Simulation summary

- CoFe9Pt2 (C2/m, #12): EAM (force field) (remark: without LO-TO splitting) top zone-centre optical mode 323 cm⁻¹
- Be2Ge2P3Sb (C2, #5), constrained to the Be2Ge2P3As lattice: PBEsol ΘD (elastic) 466.7 K
- LiSe (P63/mmc, #194): MACE-MPA-0 (machine-learned potential) volume per atom 20 Å³ per atom
- Mn5Ni (Amm2, #38), uniaxially strained by +3% along [010], zero transverse strain: MEAM (force field) energy relative to the unstrained structure 6.638 meV/atom, uniaxial stress (+ tensile, − compressive) 5.512 GPa
- Ag9Cu (Pmmm, #47): GFN1-xTB (tight binding) Voigt–Reuss–Hill shear modulus 19.00 GPa, E_Hill 53.90 GPa, νH 0.418, longitudinal sound speed in the polycrystalline material 3.812 km s⁻¹, transverse wave speed cT in a polycrystalline solid 1.430 km s⁻¹, ΘD (elastic) 182.7 K
- LiNbO3-type zinc metastannate (R3c, #161): r2SCAN0 calculated energy gap 4.5 eV; vs experimental value: band gap = 3.4 eV
- GeNi7 (P-6m2, #187), (0001) biaxial strain, ε = +3.6%: HSE06 (remark: doubtful: the cell isn't fully relaxed) volume per atom 12 Å³ per atom
- copper(I) phosphate (P-3m1, #164): r2SCAN+D3(BJ) ΔEf -1.3 eV atom⁻¹
- O6SrWZr (P312, #149): RPA@r2SCAN ΔEf -3.0 eV atom⁻¹
- indium vanadate-III, (001) biaxial strain, ε = +2%: HSE06 (remark: doubtful) mh* (harmonic average over directions) 1.577 m₀
- LiH3NCl (P21): MACE-MPA-0+D3(BJ) (machine-learned potential) ΔEf -1.0 eV atom⁻¹; vs experimental value: LiH3NCl (phase not stated): formation enthalpy = -121.1 kcal/mol (single crystal)
- Co2W (C2/m, #12): r2SCAN (remark: doubtful: the run may have ended in a false, metastable or unconverged electronic or spin state) D(E) averaged from about 0.2 eV below to about 0.2 eV above EF 1.011 states/eV per atom, Voigt–Reuss–Hill shear modulus 133.8 GPa, E_Hill 349.9 GPa
- AlInO6W (P-31c, #163), (11-20) biaxial strain, ε = +2.4%: OFR2 calculated smallest direct gap 2.738 eV
- AlMg2Ni2 (Immm, #71): PBEsol volume per atom 15 Å³ per atom
- AlMnPt2 (Cmmm, #65): HSE06 (remark: not the ground state) calculated energy gap 0.0 eV
- Co3Ge4Ni (Pm, #6): MACE-MPA-0 (machine-learned potential) ΔEf -0.3 eV atom⁻¹
- At3P (R-3, #148), constrained to the AsAt3 lattice: r2SCAN+D3(BJ) bulk elastic modulus 9 GPa
- BiInO4 (Cmcm, #63), constrained to the InVO4 lattice: PBEsol D(E) averaged from about 0.4 eV below to about 0.4 eV above EF 0.168 states/eV per atom
- C18H4F4N4S4 (P-1, #2): HSE06+D3 (remark: doubtful) electron effective mass m* 2.67 m₀
- AgHfS4Sc (Imma, #74): r2SCAN volume per atom 22 Å³ per atom
- Co2Cu3Ti3 (P-62m, #189): PBEsol ΔEf -0.2 eV atom⁻¹
- Co5Ni2Pd (R3m, #160), external pressure of 15 GPa: EAM (force field) volume per atom 11 Å³ per atom
- Mg3N2 (P-3m1), +1.5% biaxial strain in the (11-20) plane: r2SCAN electron effective mass m* 0.20 m₀
- FeGePt2 (Fm-3m, #225): r2SCAN ΔEf -0.2 eV atom⁻¹
- CrPPt4Rh (P4/mmm, #123): PBEsol ΔEf -0.3 eV atom⁻¹
- AlAu3Mn (P21/m, #11): SevenNet-0 (machine-learned potential) ΔEf -0.2 eV atom⁻¹
- tantalum pentoxide (C2/m, #12): mBJ E_onset (α = 10 μm⁻¹) 5.133 eV, 589 nm reflectivity 7.921 %, 589 nm refractive index 1.783, k at 589 nm 0.000, 193 nm refractive index 2.034, k at 193 nm 0.518; vs experimental value: Ta2O5 (phase not stated): refractive index = 2.28 (at 400 nm)
- β-magnesium molybdate, +4.5% [100] uniaxial strain: PBEsol energy relative to the unstrained structure 8.127 meV/atom, uniaxial stress (+ tensile, − compressive) 4.520 GPa
- CdO (Fm-3m): r2SCAN volume per atom 13 Å³ per atom; vs experimental value: volume = 12.94 Å³/atom (diffraction)
- Ca2HfFeO6 (Fm-3m): PBEsol ΔEf -2.7 eV atom⁻¹
- Ba3Ge4 (Cmmm), -1.5% biaxial strain in the (001) plane: PBEsol energy relative to the unstrained structure 2.744 meV/atom, avg. in-plane stress (+ = tension) -1.041 GPa
- Hf5ZrSn2Ge (Amm2), +2.4% uniaxial strain along [010], other dimensions held: SevenNet-0 (machine-learned potential) energy relative to the unstrained structure 5.552 meV/atom, uniaxial stress (+ tensile, − compressive) 3.364 GPa